First-principles data

## Ni2CuInBi (P3m1), on the lattice of Ni2AuInBi
WC results
calculated band gap: 0.0 eV

## C1 Hf1 Si1 Ti1 (R3m), +3% biaxial strain in the (0001) plane
r2SCAN results
remark: doubtful
energy relative to the unstrained cell: 18.15 meV/atom

## B2 TaMo
PBE results
density of states within about 0.2 eV of the Fermi level: 0.636 states/eV per atom
mean Fermi velocity: 7.455 10⁵ m/s
Drude plasma energy (mean over directions): 7.858 eV
resistivity times mean free path, ρλ (mean over directions): 6.947 10⁻¹⁶ Ω m²

## ordered In0.5Ga0.5Sb (P3m1)
PBEsol results
remark: without LO-TO splitting
top optical phonon: 206 cm⁻¹

## ZrMoS4 (P-6m2), -0.8% uniaxial strain along [0001]
PBE+D3(BJ) results
mean transverse strain: 0.037 %

## Al1 Ga2 O6 Sc1 (R3), +2.4% uniaxial strain along [0001]
PBEsol results
lattice constant a: 5.016 Å
lattice constant c: 13.73 Å
density: 5.117 g/cm³
mean distance to the nearest neighbour: 1.928 Å
shortest distance from Sc to its first shell of neighbours: 2.029 Å
longest distance from Sc to its first shell of neighbours: 2.185 Å

## ordered Hg3P0.5As0.5 (P-6m2)
PBE results
energy of formation: 0.3 eV per atom

## Cu2 In1 Se4 Tl1 (I-4), +2.4% uniaxial strain along [001], other dimensions held
PBEsol results
calculated band gap: 0.0 eV

## Ta1 Ti1 W6 (Pmmm), +0.8% biaxial strain in the (001) plane
SCAN results
density of states within about 0.2 eV of the Fermi level: 0.502 states/eV per atom

## GaAlN2 (P3m1)
PBE0@PBE results
calculated smallest direct gap: 4.554 eV

## HfNi2Si2 (I4/mmm), +1.6% biaxial strain in the (001) plane
PBE results
volume: 14 Å³ per atom

## 2H-gallium arsenide, +1.2% biaxial strain in the (0001) plane
PBE results
remark: without LO-TO splitting
top optical phonon: 247 cm⁻¹
lab value: GaAs (P63mc): highest zone-centre phonon 267 cm⁻¹ (nanostructure, Raman scattering at room temperature)

## Hg1 Mg1 Se1 Te1 (R3m)
PBE results
remark: doubtful; without LO-TO splitting
top optical phonon: 223 cm⁻¹

## InGaSeTe (P4mm)
WC results
mean Fermi velocity: 8.072 10⁵ m/s

## DyLaNi2C4 (Amm2), -1.2% biaxial strain in the (001) plane
PBEsol results
longest distance from Ni to its first shell of neighbours: 1.983 Å
strain normal to the (001) plane: 0.997 %

## Al1 B1 P2 (Amm2)
HSE06@PBE results
calculated smallest direct gap: 1.543 eV

## rock-salt magnesium sulfide (Fm-3m), -1% uniaxial strain along [001]
PBEsol results
lowest optical phonon at the zone centre (negative if imaginary): 237.7 cm⁻¹
mean electronic relative permittivity: 5.479
long-wavelength refractive index (mean over directions): 2.341
birefringence (extraordinary less ordinary index): -0.006
lab value: unstrained MgS (Fm-3m): refractive index 2.271 (at 589 nm, 298 K); unstrained MgS (rock-salt, Fm-3m): electronic permittivity 5.11

## 1T-platinum diselenide (P-3m1)
PBE+D3(BJ) results
volume: 20 Å³ per atom
lab value: volume 20.18 Å³/atom (diffraction)

## O6 Pb1 Sn1 Ti2 (P4mm), +1.5% biaxial strain in the (110) plane, other dimensions held
PBEsol results
hole mass (harmonic mean over directions): 0.495 m_e
energy relative to the unstrained cell: 2.792 meV/atom
mean in-plane stress, positive in tension: 2.626 GPa

## S6 Sn1 Zn4 (Cc)
HSE06@PBE results
calculated smallest direct gap: 2.200 eV

## Sc4InAl2GaN8 (P2/m), +2% uniaxial strain along [010]
PBEsol results
hole mass (harmonic mean over directions): 0.283 m_e
energy relative to the unstrained cell: 4.828 meV/atom
uniaxial stress, positive in tension: 7.269 GPa

## molybdenum phosphide (I41md), on the lattice of TaP
r2SCAN results
lowest optical phonon at the zone centre (negative if imaginary): 130.6 cm⁻¹

## Cd1 Cs1 F2 I1 (Pmmm), -1% biaxial strain in the (001) plane
PBE+D3(BJ) results
volume: 27 Å³ per atom

## ordered GeSe0.5Te0.5, two-dimensional (2D) nanosheet
MS2 results
electron affinity: 3.7 eV

## Hf1 Ni1 Si4 Ti2 (Pm), +0.75% biaxial strain in the (100) plane
PET-OMat-S (machine-learned potential) results
energy relative to the unstrained cell: 0.911 meV/atom
mean in-plane stress, positive in tension: 1.309 GPa

## Ge1 In6 N8 Zn1 (P3m1)
GFN1-xTB (tight binding) results
remark: without LO-TO splitting
top optical phonon: 466 cm⁻¹

## Cr3 Mn5 Zr4 (P63/mmc)
PBE results
net moment: 0.3 μB per atom

## In4 S1 Se1 Te2 (P3m1)
r2SCAN results
mean electron mass: 0.10 electron masses

## akimotoite (magnesium metasilicate) (R-3), -3% biaxial strain in the (0001) plane
PET-OMat-S (machine-learned potential) results
volume: 9 Å³ per atom
lab value: unstrained MgSiO3 (R-3): volume 8.75 Å³/atom (diffraction)

## O8 Ti2 V1 W1 (C222)
SevenNet-0 (machine-learned potential) results
remark: doubtful: it relaxed to a cell whose proportions differ from the given one's by over 8%
bulk modulus: 156 GPa

## ordered Mo5Ge1.5Si1.5 (Fmm2)
MACE-MPA-0 (machine-learned potential) results
energy of formation: -0.3 eV per atom

## Ba1 Pd2 Sb2 (P4/mmm)
rev-vdW-DF2 results
volume: 27 Å³ per atom